According to DFT (LDA), VCr2Sn [Fm-3m] (remark: doubtful; without LO-TO splitting) has a highest zone-center phonon frequency of 266 cm-1.

According to DFT-r2SCAN, Al2PAs [P3m1] (+1.5% uniaxial strain along [11-20]) (remark: without LO-TO splitting) has a highest zone-center phonon frequency of 467 cm-1.

According to DFT-PBEsol, Hf2ZrTiO8 [P-42m] (+1.5% biaxial strain in the (001) plane) (remark: without LO-TO splitting) has a highest zone-center phonon frequency of 719 cm-1.

At the Stillinger-Weber (force field) level, beta-HgS (remark: without LO-TO splitting) shows a highest zone-center phonon frequency of 349 cm-1. When HgS (F-43m) is measured, the highest zone-centre phonon is 177 cm⁻¹ (film, optical spectra).

At the PET-OMat-S (machine-learned potential) level, SbNi2AlO6 [R3] (remark: without LO-TO splitting) shows a highest zone-center phonon frequency of 694 cm-1.

At the MACE-MPA-0 (machine-learned potential) level, In4SiO8 [C2/m] (remark: without LO-TO splitting) shows a highest zone-center phonon frequency of 847 cm-1.

According to PET-OMat-S (machine-learned potential), Ti2AlC MAX phase [P63/mmc] (at 6 GPa) (remark: without LO-TO splitting) has a highest zone-center phonon frequency of 675 cm-1.

According to DFT (LDA), B3 AlP (remark: without LO-TO splitting) has a highest zone-center phonon frequency of 441 cm-1. Experiment gives it a zone-centre TO phonon of 13.2 THz.

At the SevenNet-l3i5 (machine-learned potential) level, FeNi3Si4 [R3] (remark: without LO-TO splitting) shows a highest zone-center phonon frequency of 371 cm-1.

At the PBE+U+D3(BJ)-ATM level, ZrGeO4 [P4/nbm] (remark: without LO-TO splitting) shows a highest zone-center phonon frequency of 768 cm-1. As measured, ZrGeO4 (I41/a) has a highest zone-centre phonon of 802 cm⁻¹ (powder, Raman spectroscopy).

At the PET-OMAD-S+D3(BJ) (machine-learned potential) level, PbZn4S5 [R3m] (remark: without LO-TO splitting) shows a highest zone-center phonon frequency of 358 cm-1.

According to PET-MAD-S 1.6+D3(BJ) (machine-learned potential), In2PAs [P-4m2] (-1.2% biaxial strain in the (001) plane) (remark: without LO-TO splitting) has a highest zone-center phonon frequency of 302 cm-1.

At the DFT-PBE level, cubic TiC (+1.5% biaxial strain in the (001) plane) (remark: without LO-TO splitting) shows a highest zone-center phonon frequency of 527 cm-1.

According to PET-OMat-S+D3(BJ) (machine-learned potential), 2H-WSe2 (-3.6% biaxial strain in the (0001) plane) (remark: without LO-TO splitting) has a highest zone-center phonon frequency of 313 cm-1. Measurements on unstrained WSe2 (P63/mmc) find a highest zone-centre phonon of 310 cm⁻¹ (resonant Raman scattering).

At the SevenNet-l3i5+D3(BJ) (machine-learned potential) level, AgCuCl2 [P3m1] (on the lattice of AgCuBr2) (remark: without LO-TO splitting) shows a highest zone-center phonon frequency of 206 cm-1.

According to MACE-MPA-0+D3(BJ) (machine-learned potential), MoSSe [P-6m2] (remark: without LO-TO splitting) has a highest zone-center phonon frequency of 472 cm-1. Experimentally, MoSSe (Janus 2H-type monolayer, P3m1) has a highest zone-centre phonon of 444 cm⁻¹ (monolayer, 10 K, Raman).

According to DFT-PBEsol, Na2CaSe2 [Ibam] (remark: without LO-TO splitting) has a highest zone-center phonon frequency of 271 cm-1.

At the AM05 level, MgZn3O4 [P3m1] (remark: without LO-TO splitting) shows a highest zone-center phonon frequency of 595 cm-1.

According to PET-OMAD-S (machine-learned potential), InNbC2 [P63mc] (remark: without LO-TO splitting) has a highest zone-center phonon frequency of 805 cm-1.

According to MACE-MPA-0 (machine-learned potential), MgCdSn2S4 [Amm2] (remark: without LO-TO splitting) has a highest zone-center phonon frequency of 295 cm-1.

According to DFT (LDA), HfGeO4 [Cmmm] (remark: without LO-TO splitting) has a highest zone-center phonon frequency of 821 cm-1.

According to SevenNet-l3i5 (machine-learned potential), In2GaSb3 [P-3m1] (remark: without LO-TO splitting) has a highest zone-center phonon frequency of 102 cm-1.

According to DFT-PBE, layered hexagonal AlN (+1.2% uniaxial strain along [0001]) (remark: without LO-TO splitting) has a highest zone-center phonon frequency of 685 cm-1. In the lab, AlN (F-43m) shows a highest zone-centre phonon of 646 cm⁻¹ (film, infrared spectroscopic ellipsometry).

According to DFT (LDA), fluorite-type CoSi2 [Fm-3m] (-1.5% biaxial strain in the (111) plane, other dimensions held) (remark: without LO-TO splitting) has a highest zone-center phonon frequency of 376 cm-1.

According to DFT-r2SCAN, GaB2As3 [Imm2] (remark: without LO-TO splitting) has a highest zone-center phonon frequency of 646 cm-1.

At the GFN1-xTB (tight binding) level, L12 Ni3Si (+1.2% biaxial strain in the (111) plane) (remark: without LO-TO splitting) shows a highest zone-center phonon frequency of 157 cm-1.

According to PET-OMat-S (machine-learned potential), tetragonal BaTiO3 [P4mm] (at 5 GPa) (remark: without LO-TO splitting) has a highest zone-center phonon frequency of 527 cm-1. When BaTiO3 (P4mm) at ambient pressure is measured, the highest zone-centre phonon is 515 cm⁻¹ (single crystal, Raman).

At the DFT-PBEsol level, BaAg2O2 [I41/amd] (remark: without LO-TO splitting) shows a highest zone-center phonon frequency of 526 cm-1.

At the DFT-PBEsol level, GeSi3O8 [Immm] (+1.5% biaxial strain in the (010) plane) (remark: without LO-TO splitting) shows a highest zone-center phonon frequency of 874 cm-1.

According to DFT-PBE, TiO2 [P42/nmc] (on the lattice of HfO2) (remark: without LO-TO splitting) has a highest zone-center phonon frequency of 563 cm-1. Experimentally, unstrained TiO2 (P42/mnm) has a highest zone-centre phonon of 828 cm⁻¹ (300 K, polarised Raman).

According to Stillinger-Weber (force field), a two-dimensional crystal of MoSTe (remark: without LO-TO splitting) has a highest zone-center phonon frequency of 485 cm-1.

At the PBEsol+D3(BJ)-ATM+SOC level, a sheet of Ga2SeS (remark: without LO-TO splitting) shows a highest zone-center phonon frequency of 344 cm-1.